First-principles data

r2SCAN+rVV10 run on SrAl2S4 in Cccm finished: V/N = 23 Å3/atom
r2SCAN+rVV10 run on La3InTe6 in Pnnm finished: V/N = 33 Å3/atom
r²SCAN run on Ta6Zn7 in R-3m finished: V/N = 15 Å3/atom
r²SCAN run on ErIrGe2 in Immm finished: V/N = 19 Å3/atom; vs experiment: volume 18.43 Å³/atom (diffraction)
r2SCAN+rVV10 run on orthorhombic GeTe finished: V/N = 27 Å3/atom; vs experiment: GeTe (Fm-3m): volume 26.81 Å³/atom (diffraction)
r2SCAN+rVV10 run on diamond-cubic Ge in Fd-3m finished: V/N = 23 Å3/atom; vs experiment: volume 22.63 Å³/atom (298 K, diffraction)
r²SCAN run on Sc4O in Cmm2 finished: V/N = 19 Å3/atom
r²SCAN run on ScRuGe in P-62m finished: V/N = 16 Å3/atom
r²SCAN run on CoRu3 in Pmmn finished: V/N = 13 Å3/atom
HSE06 run on K2Al2Sb2O7 in P-3m1 finished: V/N = 17 Å3/atom; vs experiment: volume 17.00 Å³/atom (293 K, diffraction)
r²SCAN run on In3AsP2 in Cc finished: V/N = 27 Å3/atom
r²SCAN run on Cu3Au-type TiIr3 finished: V/N = 14 Å3/atom; vs experiment: volume 14.21 Å³/atom (diffraction)
r²SCAN run on GaSiTe in R-3m finished: V/N = 28 Å3/atom
r²SCAN run on RbInMo2O8 in P-3m1 finished: V/N = 19 Å3/atom; vs experiment: volume 18.62 Å³/atom (diffraction)
rev-vdW-DF2 run on Ag2In2SeS3 in C2 finished: V/N = 25 Å3/atom
r²SCAN run on face-centered cubic Pb finished: V/N = 31 Å3/atom; vs experiment: volume 30.32 Å³/atom (diffraction)
r²SCAN run on CuCoBr4 in I-4 finished: V/N = 30 Å3/atom
r²SCAN run on Lu3Sb2Se in P-3m1 finished: V/N = 26 Å3/atom
r2SCAN+rVV10 run on CrSI in Pmmn finished: V/N = 26 Å3/atom
r²SCAN run on Y5N4 in P-3m1 finished: V/N = 17 Å3/atom
r2SCAN+rVV10 run on Ca3Bi4 in Cmcm finished: V/N = 32 Å3/atom
r²SCAN run on Gd3InN in Pm-3m finished: V/N = 23 Å3/atom; vs experiment: volume 23.00 Å³/atom (diffraction)
r²SCAN run on SrNdInO4 in I4mm finished: V/N = 15 Å3/atom
r2SCAN+rVV10 run on NaYS2 in R-3m finished: V/N = 22 Å3/atom; vs experiment: volume 22.49 Å³/atom (302 K, diffraction)
r2SCAN+rVV10 run on Sr2TeCl2 in P-3m1 finished: V/N = 32 Å3/atom
r²SCAN run on Dy4ZnS2 in Cmcm finished: V/N = 24 Å3/atom
r²SCAN run on SrRh2As2 in I4/mmm finished: V/N = 20 Å3/atom
r²SCAN run on BaPdCd2 in Cmcm finished: V/N = 27 Å3/atom
r2SCAN+rVV10 run on Tl2AlF5·H2O in Cmcm, no spin finished: V/N = 13 Å3/atom
r2SCAN+rVV10 run on NaZn2InTe4 in I-42m finished: V/N = 32 Å3/atom
r²SCAN run on K2Nb5O9 in P4/mmm finished: V/N = 13 Å3/atom
r²SCAN run on cubic Laves phase TbAl2 finished: V/N = 20 Å3/atom